Compound, Symmetry, Case, Method, Remark, Result, measured
CdPbO₂, Pmma, -, vdW-DF-cx, doubtful: it relaxed to a cell whose proportions differ from the given one's by over 8%, heat of formation -1.07 eV per atom, -
NiIrSi, F4̄3m, -, DFT (PBEsol), -, density of states within about 0.2 eV of the Fermi energy 0.813 states/eV per atom; ⟨v_F⟩ 3.632 10⁵ m/s, -
cubic BAs, F4̄3m, applied [110]–[001] shear of +3.38%, hybrid DFT (HSE06), -, theoretical bandgap 1.71 eV, "unstrained BAs (cubic, F-43m): band gap 1.81 eV"
B₄N₃As, Pmm2, -, DFT (r2SCAN), -, density of states within about 0.2 eV of the Fermi energy 0.032 states/eV per atom, -
Mg₄LaSi₃, P4/mmm, -, LAK, -, density of states within about 0.2 eV of the Fermi energy 0.276 states/eV per atom, -
FeCrNa₂F₆, C2/m, -, DFT (PBE), -, lowest Γ-point phonon frequency excluding acoustic modes (imaginary reported as negative) -262.1 cm⁻¹, -
MoW₃Se₈, Pmm2, uniaxially strained by -0.8% along [100], rev-vdW-DF2, doubtful, CBM effective mass 0.74 m₀, -
FeCoPtNi, Pmmm, -, DFT (PBEsol), -, volume per atom 12.0 Å3/atom, -
AlGa₃N₃P, P3m1, "(0001)-plane biaxial strain: +1.5%, cell clamped out of plane", PET-MAD-S 1.6 (machine-learned potential), -, E_strained − E_unstrained 5.727 meV per atom; average in-plane stress (tensile positive) 4.511 GPa, -
NbRuO4, Cmmm, -, r²SCAN+D3(BJ), doubtful: it includes the strain energy of another functional's geometry, heat of formation -2.03 eV per atom, -
SnMg₄GeSi₂N₈, P1, -, DFT (PBEsol), -, a-axis lattice constant 5.157 Å; unit-cell parameter b 5.473 Å; lattice parameter c 6.637 Å; density ρ 4.049 g cm⁻³; mean NN distance 1.869 Å; shortest bond length from N to its first coordination sphere 1.737 Å, -
Ga₂InN₃, I4̄m2, uniaxially strained by +2% along [001], PET-OMat-S (machine-learned potential), -, lowest Γ-point phonon frequency excluding acoustic modes (imaginary reported as negative) 120.4 cm⁻¹, -
Zn₅S₄Se, I4̄m2, "(001) biaxial strain, ε = +2.4%", DFT (r2SCAN), -, theoretical smallest valence-to-conduction band gap at the same k-point 2.325 eV, -
Re2S3Te, P3m1, on the lattice of W2S3Te, DFT (LDA), -, density of states within about 0.2 eV of the Fermi energy 0.792 states/eV per atom; largest local magnetic moment (spin contribution) 0.000 Bohr magnetons, -
CoSb₃, Im3̄, -, SevenNet-0 (machine-learned potential), -, shear modulus (VRH average) 19.61 GPa; Young's modulus E in the Hill approximation 54.45 GPa; elastic tensor component C11 119.7 GPa; elastic tensor component C12 62.44 GPa; elastic tensor component C44 15.16 GPa; polycrystalline Poisson's ratio ν (Hill average) 0.389, "shear modulus 57 GPa (skutterudite, 298 K, 95% dense), Young's modulus 136 GPa (skutterudite, 298 K, 99% dense), Poisson's ratio 0.2 (skutterudite, 298 K, 99% dense)"
InBi, P4/nmm, -, DFT (r2SCAN), -, volume per atom 31.4 Å3/atom, volume 29.88 Å³/atom (diffraction)